Pb<sub>2</sub>AlNbO<sub>6</sub> [Fm-3m], +2.4% strain along the [110] axis, no transverse cell relaxation by HSE (remark: doubtful) -> average electron effective mass 0.30 m0
Co4PdPt [Cm], spins ferromagnetic by GGA-PBEsol -> atomic volume 12 A^3/atom
CuAu<sub>5</sub> [C2/m] by PET-OMat-S (machine-learned potential) -> atomic volume 17 A^3/atom
CaRhAs [P2<sub>1</sub>3] by SCAN+rVV10 -> computed E<sub>g</sub> 0.0 eV
SrGe<sub>2</sub>I<sub>6</sub> [C2/m], (001) in-plane biaxial strain of -1% by DFT-LDA -> average electron effective mass 0.41 m0
mercury sulfide [R3m] by PET-OMAD-S (machine-learned potential) -> formation energy -0.2 eV per atom; vs lab value: HgS (α (cinnabar), P3121): formation enthalpy -58.2 kJ/mol (298 K)
Sc<sub>3</sub>Ag<sub>3</sub>VTe<sub>8</sub> [R-3m], external pressure of 6 GPa by HSE -> density of electronic states g(E) within roughly 0.4 eV on either side of the Fermi level 0.157 states/eV per atom, spin polarization near E<sub>F</sub> 12.52 %, largest on-site spin moment 1.987 μ_B
C<sub>6</sub>H<sub>5</sub>BrN<sub>2</sub> [P-1], external pressure of 2 GPa by DFT-LDA (remark: doubtful) -> directional harmonic mean hole mass ⟨1/m<sub>h</sub>*⟩⁻¹ 3.129 m0
BaLiPt [P4/nmm] by SOGGA -> atomic volume 23 A^3/atom
NbMoPt<sub>6</sub> [P4/mmm], (001) in-plane biaxial strain of -1% by GGA-PBEsol -> atomic volume 15 A^3/atom
Ti2GeAs3 [P-4m2], on the lattice of Hf2GeAs3 by r²SCAN -> mean nearest-neighbour (NN) spacing 2.729 angstrom, avg. NN distance at the Ti site (9 neighbors) 2.826 angstrom
PuRu<sub>2</sub>Si<sub>2</sub> [Fmmm], +3.6% biaxial strain in (001), no Poisson relaxation by optB86b-vdW (remark: not the ground state) -> computed E<sub>g</sub> 0.0 eV
YC<sub>12</sub> [Fm-3m] by OFR2 -> formation energy 1.9 eV per atom
In<sub>3</sub>AlNAs<sub>3</sub> [P3m1] by TM -> atomic volume 23 A^3/atom
Ti<sub>2</sub>CrRu [Fm-3m] by SevenNet-l3i5 (machine-learned potential) (remark: without LO-TO splitting) -> highest phonon wavenumber at q = 0 (without LO–TO splitting) 214 cm⁻¹
strontium hexafluoroplumbate [R-3] by r²SCAN -> crystallographic density D<sub>x</sub> 6.286 g/cc, mean nearest-neighbour (NN) spacing 2.160 angstrom, lattice parameter a 7.157 angstrom, c 7.304 angstrom, avg. NN distance at the Sr site (12 neighbors) 2.725 angstrom
α-cristobalite GeO2 [P41212] by DFT-LDA -> computed E<sub>g</sub> 3.3 eV; vs lab value: GeO2 (rutile, P42/mnm): band gap 4.68 eV
ordered In<sub>0.4</sub>Ga<sub>0.6</sub>P [Cm], +2.4% strain applied along the [010] axis by GLLB-SC -> computed E<sub>g</sub> 2.0 eV; vs lab value: In0.4Ga0.6P (alloy, F-43m): band gap 1.85 eV (approximate, 30-35 nm film made by In ion implantation into GaP(111) and annealing)
ZnBi<sub>2</sub> [P-3m1], shear strain of +1.8% between the [1-100] and [0001] directions by r²SCAN -> avg. Fermi velocity v<sub>F</sub> 7.392 10⁵ m/s, τ<sub>shear</sub> -0.234 GPa
W<sub>2</sub>RuPt<sub>9</sub> [P4/mmm] by r²SCAN -> crystallographic density D<sub>x</sub> 20.29 g/cc, mean nearest-neighbour (NN) spacing 2.725 angstrom, lattice parameter a 3.945 angstrom, c 11.69 angstrom, avg. NN distance at the Ru site (12 neighbors) 2.797 angstrom
Mn<sub>2</sub>RuGa [P4/mmm] by DFT-LDA -> density of electronic states g(E) within roughly 0.4 eV on either side of the Fermi level 0.804 states/eV per atom, largest on-site spin moment 2.825 μ_B
epsilon-Ti2N [P42/mnm], -1.2% biaxial strain in the (100) plane by SG4 -> atomic volume 12 A^3/atom; vs lab value: unstrained Ti2N (P42/mnm): volume 12.37 Å³/atom (diffraction)
Ga<sub>4</sub>Al<sub>2</sub>PSb<sub>5</sub> [P3m1], +2.25% strain applied along the [1-100] axis by r²SCAN (remark: doubtful: the gap is so narrow that the bands may be crossed or inverted) -> computed minimum direct band gap 0.015 eV
bcc silver by MACE-MPA-0 (machine-learned potential) -> atomic volume 18 A^3/atom; vs lab value: Ag (Fm-3m): volume 17.06 Å³/atom (diffraction)
Na4Y2ScInTe8 [C2/m] by MACE-MPA-0 (machine-learned potential) (remark: without LO-TO splitting) -> highest phonon wavenumber at q = 0 (without LO–TO splitting) 184 cm⁻¹
gallium bismuthide [P2/m] by HSE -> density of electronic states g(E) within roughly 0.2 eV on either side of the Fermi level 0.411 states/eV per atom, avg. Fermi velocity v<sub>F</sub> 11.70 10⁵ m/s
Mg<sub>4</sub>PbSiO<sub>8</sub> [P3m1] by WC -> directional harmonic mean hole mass ⟨1/m<sub>h</sub>*⟩⁻¹ 3.522 m0
CoSn2 [I4/mcm] by r²SCAN -> formation energy 0.1 eV per atom
Ta<sub>3</sub>Co<sub>2</sub>Mo<sub>4</sub> [P-3m1], cell parameters taken from Ta<sub>3</sub>W<sub>2</sub>Mo<sub>4</sub> by GGA-PBEsol -> density of electronic states g(E) within roughly 0.2 eV on either side of the Fermi level 1.011 states/eV per atom, spin polarization near E<sub>F</sub> 18.38 %, largest on-site spin moment 1.441 μ_B
Sn<sub>2</sub>PtS<sub>3</sub>Se<sub>3</sub> [P3m1] by MACE-MPA-0+D3(BJ) (machine-learned potential) (remark: without LO-TO splitting) -> highest phonon wavenumber at q = 0 (without LO–TO splitting) 319 cm⁻¹
U2Ni3Al [P63/mmc] by r²SCAN (remark: doubtful) -> K<sub>0</sub> 142 GPa
PdNiSn<sub>6</sub> [P-1] by PET-OMat-S (machine-learned potential) -> lowest zone-center optical phonon frequency (negative if imaginary) 28.83 cm⁻¹